First-principles data

- ZnCdC2O6 (space group R-3), neutral C interstitial, 40-atom cell, from the pure elements: r2SCAN (remark: doubtful: it includes the strain energy of another functional's geometry) defect formation enthalpy ΔHf 3.97 eV
- LiCdO2 (space group R-3m), (11-20) surface, 9.6 Å film: vdW-DF-C09 (remark: doubtful: it includes the strain energy of another functional's geometry) surface energy per unit area 1.35 J m-2
- In2GaPAs2 (space group P3m1), Pb substituting for In (next to 4 As), 1 in 8: LDA calculated E_gap (HOMO-LUMO) 0.000 eV
- FeNiB2 (space group Pmn21), (010) slab, slab thickness = 15.2 Å: LDA (remark: doubtful) mean nearest-neighbour distance 1.933 angstrom, z_max − z_min of the slab's atomic positions 14.03 angstrom, min. internuclear distance 1.798 angstrom
- InGa2Al3N6 (space group Cm), neutral Ga-site vacancy (V_Ga) (site 1 of 2), supercell of 36 atoms: mBJ M_tot per cell 3 Bohr magnetons, max. atomic spin moment ms 0.530 Bohr magnetons
- As2S3 (arsenic(III) sulfide), two-dimensional (2D) nanosheet: WC E_vac − E_VBM 6.00 eV
- GeSi5N8 (space group I-4), neutral O interstitial, 28-atom cell: LAK calculated largest Eg near the Fermi energy 4.128 eV, calculated E_gap (HOMO-LUMO) 4.128 eV
- InI (space group Cmcm), (001) surface, 7.0 Å film: r2SCAN calculated minimum direct band gap 2.334 eV
- Ca3MnO4 (space group C2/m), Sc at the Ca position (Sc_Ca) (site 1 of 2), biaxial ε∥ = +0.5% in (010) ({110} in cubic indices), 16.7% Sc: PBEsol M_tot per cell 9 Bohr magnetons, max. atomic spin moment ms 4.236 Bohr magnetons
- Ni2PAs (space group C2/m), (010) surface, 8.7 Å film: RPBE work function 4.47 eV
- rhombohedral indium monoselenide, two-dimensional (2D) nanosheet, 2-layer-thick film: HSE06@PBE calculated band gap 1.61 eV [lab value: InSe (layered, R3m): band gap = 1.25 eV (few layers, 300 K, photocurrent spectroscopy)]
- SiH (space group P-3m1), two-dimensional (2D) nanosheet, 4-layer-thick film: r²SCAN+rVV10 E_vac − E_VBM 5.30 eV